First-principles data

| Formula | Symmetry | Case | lab value | Theory | Remark | Result |
|---|---|---|---|---|---|---|
| Ti2Pd3 | Cmcm | (001) surface, 4.6 Å film | - | DFT (PBEsol) | - | E_surf 1.7 J/m^2 |
| In6As5P | Cm | - | - | HSE06 hybrid DFT | - | theoretical band gap 0.3 eV |
| brucite-type H2CoO2 | - | - | - | r2SCAN+rVV10 | - | net magnetization 0.6 μB per atom |
| TaC (tantalum monocarbide) | - | (110)-cut slab, about 8 Å thick, with W for the outermost Ta | - | r2SCAN meta-GGA | - | E_vac − EF 4.7 eV |
| beta-Ga2Se3 | Cc | neutral Se vacancy (site 2 of 3), 30-atom cell, Ga-rich | - | PBE+rVV10L | doubtful: it includes the strain energy of another functional's geometry | E_f 0.4 eV |
| Si3Ge2C3 | Fmm2 | (110) surface, 9.5 Å film | - | HSE06@PBE | - | EA 4.6 eV |
| InAlCTe | R3m | (11-20) surface, 5.3 Å film | - | DFT (PBEsol) | - | E_vac − EF 4.3 eV |
| ordered K1.5Rb0.5NiO2 | Amm2 | - | - | DFT (PBE) | - | net magnetization 0.4 μB per atom |
| Ag3In4Sb | Pm | - | - | DFT (PBEsol) | - | N(E) within ~0.4 eV of EF 0.366 states/eV per atom; VRH shear modulus G 9.31 GPa; isotropic Young's modulus in the Voigt–Reuss–Hill (VRH) scheme 26.30 GPa |
| MnPSe3 (manganese selenophosphate) | C2/m | 2D form, 2 layers | - | r2SCAN+rVV10 | not the ground state | max. atomic spin moment ms 4.440 μ_B |
| chalcopyrite copper gallium selenide | - | - | band gap = 1.63 eV (chalcopyrite, 298 K, one of two listed values) | r2SCAN0 | - | theoretical band gap 2.3 eV |
| Ti2N2O | Cmc21 | (010) surface, 6.1 Å film | - | DFT (PBE) | - | IP 4.8 eV |
| ordered PtPdGe0.5Si0.5 | Pmmm | neutral Pt-on-Si antisite, 24-atom cell, from the pure elements | - | r2SCAN meta-GGA | - | E_f 3.2 eV |
| TiCrC2 | R-3m | - | - | DFT (PBEsol) | - | volume 9 Å³ per atom |
| ZrTiH2 | P-4m2 | neutral H vacancy (next to 4 Ti), 32-atom cell | - | DFT-LDA | - | N(E) within ~0.4 eV of EF 0.673 states/eV per atom |
| Si3C2Sn | P3m1 | - | - | SevenNet-0 (machine-learned potential) | - | VRH shear modulus G 32.89 GPa; isotropic Young's modulus in the Voigt–Reuss–Hill (VRH) scheme 85.39 GPa; C11 94.95 GPa; C12 38.23 GPa; C13 53.30 GPa; C33 200.7 GPa |
| Si5C3Ge2 | P3m1 | neutral C vacancy (site 2 of 3), 30-atom cell, from the pure elements | - | PET-MAD-S 1.6 (machine-learned potential) | - | E_f -0.8 eV |
| AuGaSeTe | R3m | (11-20) surface, 8.6 Å film | - | DFT (PBEsol) | - | theoretical Eg^dir 0.873 eV |
| BeCdSSe | R3m | (11-20) surface, 3.9 Å film | - | TPSS | - | theoretical band gap 3.1 eV |
| InAl6P5As2 | Imm2 | - | - | DFT (PBEsol) | - | lattice parameter along the a axis 3.948 Å; cell parameter along the b axis 3.955 Å; c lattice constant 39.07 Å |
| ordered In0.4Ga0.4Al0.2P | R3m | (11-20) surface, 6.0 Å film | - | DFT (PBE) | - | EA 4.8 eV |
| RbFe2As2 | I4/mmm | Sr substituting for Rb, 1 in 5 | - | PET-OMat-S (machine-learned potential) | - | substitution energy E_sub -0.8 eV |
| ilmenite-type NaNbO3 | R-3 | - | NaNbO3 (orthorhombic perovskite, Pbcm): formation enthalpy = -1299 kJ/mol (powder, 298 K, oxide melt solution calorimetry with thermochemical cycle) | MACE-MPA-0+D3(BJ) (machine-learned potential) | - | formation enthalpy -2.6 eV per atom |
| VCo2Sn | Fm-3m | - | saturation moment per atom = 0.302 μB (L2_1 Heusler) | DFT-LDA | - | net magnetization 0.6 μB per atom |